First-principles data

crystal & symmetry & system & method & remark & result & experiment \\
\hline
w-BN(10$\bar{1}$0) slab & - & slab thickness = 6.6 Å & PBEsol & doubtful: it includes the strain energy of another functional's geometry & specific surface energy 0.9 J m⁻² & - \\
hexagonal La$_2$O$_3$ & - & neutral oxygen-site vacancy (4-fold site), 30-atom supercell at +1.5% equibiaxial strain parallel to (0001), La-rich growth conditions & LDA & doubtful: it includes the strain energy of another functional's geometry & ΔE$_f$ 0.9 eV & - \\
TiNb2MoSi8 & C222 & Bi substituting for Si (next to 1 Mo, 2 Nb, 9 Si and 2 Ti), 6.25% Bi & PBEsol & - & electronic density of states near the Fermi level (within about 0.4 eV) 0.404 states/eV per atom & - \\
GaAs & - & - & LDA & - & volume per atom 22 Å³ per atom & volume = 22.59 Å³/atom (diffraction) \\
MgZn$_2$S$_2$Se(11$\bar{2}$0) slab & P3m1, No. 156 & slab thickness = 4.0 Å & HSE06@PBE & - & ionisation energy 6.9 eV & - \\
ordered W$_{0.5}$Mo$_{0.5}$TeSe & - & sheet & vdW-DF-cx & doubtful: it includes the strain energy of another functional's geometry & ΔH$_f$ -0.2 eV per atom & - \\
Pd$_2$Si & Pnma, No. 62 & neutral silicon-site vacancy, periodic cell with 24 atoms & r²SCAN & - & electronic density of states near the Fermi level (within about 0.4 eV) 0.270 states/eV per atom & - \\
MgMn$_6$AlGa$_2$As$_3$ & P$\bar{6}$m2, No. 187 & - & LDA & doubtful: it includes the strain energy of another functional's geometry & ΔH$_f$ -0.1 eV per atom & - \\
Mg10AlIn3 & Cm & - & r²SCAN & - & electronic density of states near the Fermi level (within about 0.4 eV) 0.342 states/eV per atom & - \\
Zn$_3$S$_2$Se(010) slab & Imm2, No. 44 & slab thickness = 5.8 Å & CHGNet 0.3.0 (machine-learned potential) & - & specific surface energy 0.4 J m⁻² & - \\
ordered W$_{0.5}$Mo$_{0.5}$Ge$_{0.5}$Si$_{1.5}$ & Amm2, No. 38 & - & PBE & - & electronic density of states near the Fermi level (within about 0.2 eV) 0.102 states/eV per atom & - \\
HfPtSe$_2$Te$_2$ & Pm, No. 6 & sheet, 2 ML & PBE+D3(BJ) & - & theoretical band-gap energy 0.0 eV & - \\
CoPt$_2$Cu(110) slab & Pmmm, No. 47 & slab thickness = 8.6 Å & revPBE & - & magnetic moment 0.7 μB/atom & - \\
TaWMo2Si8 & Cmm2 & (010) surface, 11.8 Å film & PET-OMat-S (machine-learned potential) & - & specific surface energy 2.1 J m⁻² & - \\
InSc$_2$N$_3$ & P$\bar{3}$m1, No. 164 & - & PBE & - & cell parameter a 3.250 Å; c-axis lattice parameter 7.857 Å; theoretical density 5.702 g/cm3; nearest-neighbor distance averaged over all atoms 2.270 Å; minimum nearest-neighbour distance 2.251 Å & - \\
ordered Hf$_{0.125}$Zr$_{0.875}$N & C2/m, No. 12 & - & PBE & - & cell parameter a 11.24 Å; b-axis length 6.496 Å; c-axis lattice parameter 5.614 Å; lattice angle β of the conventional cell 109.5 degrees & - \\
Hf$_3$Ta$_9$In$_{10}$ & C2/m, No. 12 & - & PBE & - & ΔH$_f$ 0.1 eV per atom & - \\
Ag$_2$CuAl$_9$ & P4/mmm, No. 123 & silicon on the aluminum site (site 2 of 4), substitution level 1/36 & PBEsol & - & energy of substitution 0.5 eV & - \\
Na$_3$BiO$_4$(100) slab & I$\bar{4}$2m, No. 121 & slab thickness = 7.9 Å & PBE & - & ionisation energy 5.9 eV & - \\
MgSnGeO5 & Amm2 & - & rigid-ion Morse (force field) & - & Hill shear modulus 76.22 GPa; modulus of elasticity (Hill average) 199.3 GPa; Poisson's ratio from the Hill-averaged bulk and shear moduli 0.307; aggregate compressional wave velocity V$_P$ 7.260 km/s; polycrystalline transverse sound velocity 3.830 km/s; θ$_D$ from elastic constants 559.8 K & - \\
FeTeS & P2$_1$/c, No. 14 & - & MACE-MPA-0 (machine-learned potential) & - & ΔH$_f$ -0.1 eV per atom & - \\
CoPtSi$_2$(010) slab & Pmc2$_1$, No. 26 & slab thickness = 17.7 Å & PW91 & doubtful: it includes the strain energy of another functional's geometry & specific surface energy 2.0 J m⁻² & - \\
fluorite-type SrCl2 & Fm-3m & - & PBEsol & - & static k value 8 & static permittivity = 9.19 (298 K) \\
L10 NiPd(110) slab & - & slab thickness = 9.4 Å & PBEsol & - & magnetic moment 0.6 μB/atom & - \\
MgCdZnO$_3$ & P3m1, No. 156 & phosphorus on the oxygen site (next to 3 Cd and 3 Zn), substitution level 1/12 & SevenNet-0 (machine-learned potential) & - & energy of substitution 3.7 eV & - \\
VNbO4 & Cmmm & - & PBE & - & magnetic moment 0.3 μB/atom & - \\
ordered Ge$_{1.5}$Si$_{1.5}$N$_4$ & C2, No. 5 & aluminum on the silicon site (site 2 of 2), substitution level 1/6 & r²SCAN & - & cell parameter a 9.413 Å; b-axis length 6.646 Å; c-axis lattice parameter 6.641 Å; ⟨d$_{NN}$⟩ (dopant site, 4-fold coordination) 1.853 Å; per-atom volume change ΔV/V$_0$ 1.577 % & - \\
ordered Mg$_{0.5}$Zn$_{0.5}$O & R$\bar{3}$m, No. 166 & gold on the zinc site, substitution level 1/7 & PBEsol & - & cell parameter a 3.031 Å; c-axis lattice parameter 14.81 Å; ⟨d$_{NN}$⟩ (dopant site, 6-fold coordination) 2.298 Å; per-atom volume change ΔV/V$_0$ 3.542 % & - \\
MgZn$_5$O$_6$ & P1, No. 1 & gallium on the zinc site (site 5 of 5), substitution level 1/10 & PBE & - & cell parameter a 3.299 Å; b-axis length 5.311 Å; c-axis lattice parameter 8.707 Å; ⟨d$_{NN}$⟩ (dopant site, 4-fold coordination) 1.921 Å; per-atom volume change ΔV/V$_0$ 1.010 % & - \\
orthorhombic Sb$_2$Se$_3$ & Pnma, No. 62 & sheet, 1 ML & PBE0@PBE & - & theoretical band-gap energy 2.0 eV & bulk Sb2Se3 (Pnma): band gap = 1.2 eV (300 K) \\
HfO$_2$ & P4$_2$/nmc, No. 137 & - & PBE & - & theoretical band-gap energy 4.7 eV & HfO2 (phase not stated): band gap = 5.9 eV \\
ordered SrZr$_{0.5}$Ti$_{0.5}$O$_3$(100) slab & I4/m, No. 87 & slab thickness = 11.2 Å & LDA & - & ionisation energy 6.4 eV & - \\